In2BAl2As5 (R3m)
functional: r²SCAN
volume: 23.3 Å³/atom

tetragonal WVO₄ (I4̄m2), at 5 GPa
functional: PBEsol
lattice constant a: 3.848 Å
lattice constant c: 8.067 Å
density: 8.309 g/cm³
mean distance to the nearest neighbour: 1.924 Å
mean distance from the V site to its 6 nearest neighbours: 1.959 Å

IrTe2 (P-3m1)
functional: PBE+D3(BJ)
remark: without LO-TO splitting
highest zone-center phonon: 177 cm-1

rocksalt TlBr
functional: PBE
computed smallest direct gap: 1.964 eV
experiment: TlBr (Pm-3m): smallest direct gap 3.05 eV (optical)